Formula; Space group; System; Method; Remark; Highest-frequency Γ mode without LO–TO splitting [cm⁻¹]; measured
Pt3GeSi2; C222, orthorhombic; -; r2SCAN; "doubtful; without LO-TO splitting"; 354; -
Au5Ag; Cmmm, orthorhombic; -0.5% uniaxial strain along [010]; PET-OMAD-S (machine-learned potential); without LO-TO splitting; 150; -
Cd2Zn3S2Se3; Imm2, orthorhombic; -2.25% uniaxial strain along [010]; r2SCAN; without LO-TO splitting; 307; -
Ti2AlN; P6_3/mmc, hexagonal; -1% biaxial strain in the (0001) plane; r2SCAN; without LO-TO splitting; 614; -
PtSBr2; P2_1/m, monoclinic; -1% biaxial strain in the (100) plane; rVV10; without LO-TO splitting; 365; -
Hf2TiSe4Te2; P3m1, trigonal; +2.25% shear strain between [11-20] and [0001]; rVV10; without LO-TO splitting; 265; -
MgCdTe2; P-4m2, tetragonal; -1.5% biaxial strain in the (001) plane; r2SCAN; without LO-TO splitting; 264; -
La6Al2NO; Fm-3m; -; PET-OMAD-S (machine-learned potential); without LO-TO splitting; 348; -
Au2CuSn; R3m, rhombohedral; -; PET-OMAD-S (machine-learned potential); without LO-TO splitting; 191; -
Hf2Se3Te; P3m1, trigonal; -0.75% uniaxial strain along [1-100]; r²SCAN+D3(BJ); without LO-TO splitting; 225; -
AuAsCO; P21/m; -; HSE06+D3(BJ); without LO-TO splitting; 2043; -
CdTe; -; +3% shear strain between [001] and [110]; HSE06; without LO-TO splitting; 137; unstrained CdTe (F-43m): highest zone-centre phonon = 141 cm⁻¹ (Raman scattering)
YCu; P6_3/mmc, hexagonal; on the lattice of YPt; PBEsol; without LO-TO splitting; 148; -
Ga5Al3Sb8; R3m; -; PBEsol; without LO-TO splitting; 325; -
In2Al2N3Sb; Pm, monoclinic; -; PBEsol; without LO-TO splitting; 702; -
InGa3P2Sb2; Amm2, orthorhombic; -; r2SCAN; without LO-TO splitting; 324; -
YAgSSe; Cmm2, orthorhombic; -; PET-OMat-S (machine-learned potential); without LO-TO splitting; 284; -
NaO2Cl; C2/c, monoclinic; -0.5% uniaxial strain along [001]; r²SCAN+D3(BJ); without LO-TO splitting; 845; -
WMo2Ru5; Fmm2, orthorhombic; -; PBEsol; without LO-TO splitting; 261; -
AgNCO; Cmcm, orthorhombic; -; rev-vdW-DF2; "doubtful: it relaxed to a cell whose proportions differ from the given one's by over 8%; without LO-TO splitting"; 2151; -
hexagonal diamond Si; P6_3/mmc, hexagonal; -; LDA; without LO-TO splitting; 507; highest zone-centre phonon = 516 cm⁻¹ (4-layer polytype, powder, Raman at room temperature)
RbMg4Sb3; P4/mmm; -; r2SCAN; without LO-TO splitting; 279; -
BaRhCoAs2; I-4m2; -; r2SCAN; without LO-TO splitting; 272; -
RuO4; I-42m, tetragonal; at 6 GPa; LDA; without LO-TO splitting; 972; -
Ca2O2Cl3; C2/m, monoclinic; -3% uniaxial strain along [100]; PBEsol; without LO-TO splitting; 1143; -
In3PTe2; I4/mmm; -; MACE-MPA-0 (machine-learned potential); "doubtful: it relaxed to a cell whose proportions differ from the given one's by over 8%; without LO-TO splitting"; 265; -
Cs2H2FBr3; Fmm2, orthorhombic; on the lattice of Cs2H2FCl3; optB88-vdW; without LO-TO splitting; 2433; -
Sc2AlN3; C2/c; -; PBEsol; without LO-TO splitting; 681; -
SnGe2C; R3m; -; PBEsol; without LO-TO splitting; 595; -
CdAlAsSe; R3m; -; r2SCAN; without LO-TO splitting; 346; -
Bi3InSe6; R3m; -; GFN1-xTB (tight binding); without LO-TO splitting; 233; -
Ca2Zn3CdSe4Te2; P1; -; r2SCAN; without LO-TO splitting; 239; -